| Formula | Symmetry | System | Method | Result | experiment |
|---|---|---|---|---|---|
| MnNi | P4/mmm, no. 123 | - | r2SCAN+rVV10 | energy of formation -0.23 eV per atom | - |
| rock-salt strontium telluride | Fm-3m, no. 225 | +2% uniaxial deformation along [111] | CHGNet 0.3.0 (machine-learned potential) | energy relative to the unstrained cell 0.503 meV/atom; uniaxial stress, positive in tension 0.219 GPa | - |
| AgO6SbZn3 | R-3c, no. 167 | - | DFT-PBE | calculated band gap 0.49 eV | - |
| cubic Laves phase SrPd2 | Fd-3m | - | RPBE | volume 21.5 Å³ per atom | volume 19.97 Å³/atom (diffraction) |